Computed values

zirconia (ZrO₂) [#137], +3% uniaxial strain along [001], other dimensions held; rigid-ion Morse (force field) (remark: doubtful: this method may have relaxed the cell to another structure than the given one; without LO-TO splitting); highest optical phonon frequency at Γ: 707 cm^-1 [measured: unstrained ZrO2 (tetragonal, P42/nmc): highest zone-centre phonon 648 cm⁻¹ (powder, Raman spectroscopy)]